Calculated properties

AuCrTe2 (R-3m), (11-20) surface, 3.9 Å film by r2SCAN+rVV10 (remark: doubtful: it includes the strain energy of another functional's geometry) → surface formation energy 0.52 J m⁻²
tetragonal ordered In$_{0.25}$Ga$_{0.25}$Al$_{0.5}$P (I$\bar{4}$2m), Zn atom occupying an Al lattice site ($\mathrm{Zn_{Al}}$), site fraction 1/16 by PET-MAD-S 1.6 (machine-learned potential) → substitution energy E$_{sub}$ 0.90 eV
tetragonal YMnRuC$_2$ (I$\bar{4}$m2), neutral missing Ru atom ($\mathrm{V_{Ru}}$), vs. pure elements, 25 atoms/cell by DFT (PBEsol) → defect formation energy 1.64 eV
Cr3Si-type Mo$_3$Pt by mBEEF → DOS near E$_F$ (about ±0.4 eV) 1.008 states/eV per atom
monoclinic FeCoAs$_4$ (P2/m) by TM (remark: doubtful: the average over energy may be far from the value at the Fermi level itself, and can even change the other way) → DOS near E$_F$ (about ±0.4 eV) 0.281 states/eV per atom
Be2Ru (P63/mmc), neutral Be vacancy (site 1 of 2), 36-atom cell by DFT (PBEsol) → DOS near E$_F$ (about ±0.4 eV) 0.649 states/eV per atom
monoclinic CaLaAl$_2$Si$_2$ (C2/m) by r2SCAN meta-GGA → DOS near E$_F$ (about ±0.4 eV) 0.412 states/eV per atom, isotropic shear modulus μ (Hill approximation) 49.58 GPa, E$_{Hill}$ 119.4 GPa, ν (Hill average) 0.204, longitudinal wave speed c$_L$ in a polycrystal 6.161 km s⁻¹, shear sound speed (polycrystalline) 3.757 km s⁻¹
monoclinic CaIn$_3$Bi$_2$ (C2/c), (001) slab, t$_{film}$ = 17.9 Å by r2SCAN meta-GGA → computed bandgap energy 0.00 eV
MgHfBi (P4/nmm) by HSE06 hybrid DFT (remark: doubtful: it includes the strain energy of another functional's geometry) → E$_{form}$ -0.33 eV per atom
fluorite-type HgF$_2$, In atom occupying a Hg lattice site ($\mathrm{In_{Hg}}$), site fraction 1/16 by r2SCAN+D3(BJ)-ATM → substitution energy E$_{sub}$ -4.13 eV
monoclinic Ta$_3$Nb$_8$ (C2/m), (001) slab, t$_{film}$ = 18.6 Å by SOGGA → E$_{vac}$ − E$_F$ 3.81 eV
trigonal ordered Hf$_{0.5}$Ti$_{1.5}$C (P$\bar{3}$m1) by r2SCAN meta-GGA → DOS near E$_F$ (about ±0.4 eV) 0.755 states/eV per atom
ordered Zr$_{0.5}$Ti$_{0.5}$SeTe, two-dimensional structure by HSEsol (remark: doubtful) → computed max. energy gap near E$_F$ 0.345 eV
hexagonal ScCo$_2$ (P6$_3$/mmc) by DFT (PBEsol) → E$_{form}$ -0.36 eV per atom [experiment: ScCo2 (Fd-3m): formation enthalpy = -97.49 kJ/mol (powder, direct synthesis calorimetry)]
tetragonal TaCo$_2$Ni (I$\bar{4}$m2) by EAM (force field) → atomic volume 12.2 Å3/atom
Zr$_2$Ge, slab cut parallel to the (100) plane, thickness ≈ 10 Å, Ti substituted for the outermost Zr by HISS → DOS near E$_F$ (about ±0.2 eV) 0.458 states/eV per atom, spin polarisation of the electronic states near the Fermi level -6.69 %, largest local magnetic moment (spin contribution) 1.588 μ_B
monoclinic BiSO$_3$F (P2$_1$/m) by r2SCAN meta-GGA (remark: without LO-TO splitting) → highest phonon wavenumber at q = 0 (without LO–TO splitting) 965 cm^-1
tetragonal Sr$_4$Au$_2$N (I4/mmm), (100) slab, t$_{film}$ = 12.6 Å by r2SCAN meta-GGA → surface formation energy 0.49 J m⁻²
monoclinic ordered In$_{0.5}$Ga$_{0.5}$S$_{0.125}$Se$_{0.875}$ (Cm) by r2SCAN+D3(BJ) → unit cell dimension a 6.686 angstrom, lattice parameter b 3.860 angstrom, unit-cell edge length c 32.97 angstrom
monoclinic ordered GaP$_{0.125}$As$_{0.875}$ (P2), Cd atom occupying a Ga lattice site ($\mathrm{Cd_{Ga}}$) (site 3 of 4), site fraction 1/16 by r2SCAN meta-GGA → unit cell dimension a 7.998 angstrom, lattice parameter b 5.657 angstrom, unit-cell edge length c 8.965 angstrom, avg. dopant–NN distance (4 neighbors) 2.572 angstrom, volumetric strain based on volume per atom 1.226 %
orthorhombic SrMg$_2$Rh (Cmcm) by PET-OMAD-S (machine-learned potential) → atomic volume 23.7 Å3/atom
monoclinic Nb$_2$Se$_9$ (C2/c), neutral missing Se atom ($\mathrm{V_{Se}}$) (site 2 of 5), supercell size: 44 atoms, chemical potential limit: Se-rich by optB88-vdW (remark: doubtful: it includes the strain energy of another functional's geometry) → defect formation energy 0.66 eV
Ca3Hf2SnN6 (C2/m) by MS0 → directional harmonic mean hole mass ⟨1/m$_h$*⟩⁻¹ 0.463 m0, mixing enthalpy with respect to R$\bar{3}$m CaHfN$_2$ and R$\bar{3}$m CaSnN$_2$ 39.16 meV per atom
orthorhombic Rb$_2$Pd$_3$S$_4$ (Fddd), (010) slab, t$_{film}$ = 10.7 Å by r2SCAN meta-GGA → ⟨d$_{NN}$⟩ 2.538 angstrom, height difference between the highest and lowest nuclei in the film 8.877 angstrom, smallest interatomic separation 2.282 angstrom